compound	space group	system	functional	calculated direct band gap [eV]	measured
LaLuO₃	P3m1, no. 156	-	hybrid DFT (HSE06)	6.000	LaLuO3 (Pnma): optical gap = 5.6 eV (at an unstated temperature, on a single crystal)
GaAlO₃	R32, no. 155	-	HSE06@PBE	5.578	GaAlO3 (alloy, R-3c): band gap = 6.45 eV (film, XPS energy-loss onset)
cubic BaF₂	-	-	PBE0@PBE	9.524	smallest direct gap = 11.0 eV (fluorite, single crystal, Γ15-Γ1 interband transition, above exciton peak, reflection spectra)
LaAlTa₂O₈	C2, no. 5	ε_biax = +1% in the (100) plane	DFT-PBE	3.545	-
rhombohedral CsGeCl₃	R3m, no. 160	ε_biax = -0.75% in the (0001) plane	HSE06@PBE	2.722	-
InAlN2	Pmn21	-	hybrid DFT (HSE06)	2.066	Al0.5In0.5N (alloy, wurtzite, P63mc): optical gap = 2.56 eV (film, sputtered on sapphire, degenerate n-type 10^20-10^21 cm-3, Burstein-Moss shifted)
monoclinic AlNbO₄	C2/m, no. 12	+2.4% [100] uniaxial strain	HSE06@PBE	5.838	-
6H-CdI₂	P3̄m1, no. 164	ε_biax = +3% in the (0001) plane	HSE06@PBE	3.026	CdI2 (P63mc): smallest direct gap = 3.8 eV (at an unstated temperature, by optical reflectivity, on a single crystal)
La₂ScInO₆	P4/mmm, no. 123	-	HSE03	3.921	-
BaSrHf2O6	P4/mmm	-	DFT (LDA)	3.772	-
half-Heusler ScNiBi	-	-	hybrid DFT (HSE06)	1.311	-
MgSnS2	-	sheet, +4% uniaxial strain along a shortest lattice vector	HSE06@PBE	2.420	-
GeSiO₄	P2₁, no. 4	ε_biax = +3% in the (001) plane	HSE06@PBE	6.222	-
rutile-type SiO₂	-	shear strain of +3.6% between the [001] and [100] directions	DFT-PBE	4.986	unstrained SiO2 (P42/mnm): optical gap = 8.75 eV (single crystal, 290 K, optical absorption threshold)
AlBNP	P3m1, no. 156	-	HSE06@PBE	2.128	-
K₂Ag₂SeTe	P4mm, no. 99	ε_biax = +1% in the (001) plane	hybrid DFT (HSE06)	1.272	-
Pb₈Se₇Te	C2/m, no. 12	ε_biax = +2% in the (100) plane	mBJ	0.793	-
Ge₃Si₃N₈	Pm, no. 6	-0.75% [010] uniaxial strain	DFT-PBEsol	3.339	-
In₃GaSe₄	P3m1, no. 156	-	GW (G0W0@PBE)	0.959	-
4H-SiC	-	ε_biax = +2% in the (0001) plane	GW (G0W0@PBE)	4.215	unstrained SiC (cubic, F-43m): smallest direct gap = 6.0 eV (300 K)
CaMgNCl	I4̄m2, no. 119	-	HSE06@PBE	2.588	-
Rb4ZrSe4	P-43m	+2% biaxial strain in the (110) plane, other dimensions held	HSE06@PBE	3.478	-
HfZrN₂O	Cm, no. 8	ε_biax = +1.5% in the (010) plane	HSE06@PBE	3.265	-
Ba₂YPaO₆	Fm3̄m, no. 225	-	hybrid DFT (HSE06)	5.597	-